Simulation summary

Formula	Space group	Case	Method	Remark	Highest-frequency Γ mode without LO–TO splitting [cm-1]	lab value
PdAs₂	Pa3̄	-	WC	without LO-TO splitting	260	-
Al₃NPAs	P3m1	-	DFT (PBEsol)	without LO-TO splitting	662	-
TiRuIrAl	P4mm	+1.2% biaxial strain in the (110) plane	DFT (PBEsol)	without LO-TO splitting	397	-
Al₂PAs	P4̄m2	-1% uniaxial strain along [110]	DFT (PBEsol)	without LO-TO splitting	440	-
Li₄NH	I4₁/a	-	DFT (PBEsol)	without LO-TO splitting	897	highest zone-centre phonon = 775 cm⁻¹ (powder, Raman spectroscopy)
AgSn	P6₃/mmc	-	PET-OMAD-S (machine-learned potential)	without LO-TO splitting	189	-
La₂Al₃Sn	Pmm2	-	PET-OMat-S (machine-learned potential)	without LO-TO splitting	390	-
Pb₄SSe₂Te	Pmm2	-	GFN1-xTB (tight binding)	without LO-TO splitting	249	-
SnGeO₄	P4̄2₁m	-	DFT (PBEsol)	without LO-TO splitting	781	-
WMoS₄	Pm	-	PBE+D3(BJ)	without LO-TO splitting	452	-
1T-Li₂MnO₂	-	-	PBEsol+U	without LO-TO splitting	572	-
RuPtAg₂Al₈	C2	-	PET-OMat-S (machine-learned potential)	without LO-TO splitting	318	-
Pd₅CuSn₆	P3̄m1	-	SevenNet-l3i5 (machine-learned potential)	without LO-TO splitting	201	-
Ga2AlSbAs2	P3m1	-3% uniaxial strain along [11-20], other dimensions held	DFT (PBE)	without LO-TO splitting	364	-
Mo2Nb3C2N3	Amm2	-	SevenNet-0 (machine-learned potential)	without LO-TO splitting	618	-
KMn₂As₂	I4/mmm	-	MACE-MPA-0 (machine-learned potential)	not the ground state; without LO-TO splitting	265	-